First-principles data

PbSO3 (010) surface (P2_1/m), t_film = 8.0 Å
functional: GGA-PBE
E_vac − E_VBM: 5.91 eV

ZnMgO2 (010) surface (Cm), t_film = 4.9 Å
functional: LDA
E_vac − E_VBM: 5.88 eV

SnNa3 (I4/mmm), Bi_Sn defect, 1 out of 8
functional: r²SCAN
DOS within ~0.4 eV of E_F: 0.431 states/eV per atom

TiO2(B) (C2/m), (001) surface plane, t_film = 19.0 Å
functional: LDA
E_vac − E_VBM: 7.28 eV
measured: TiO2 (P42/mnm): ionisation energy = 7.36 eV (single crystal, (001) face, photoelectron spectroscopy)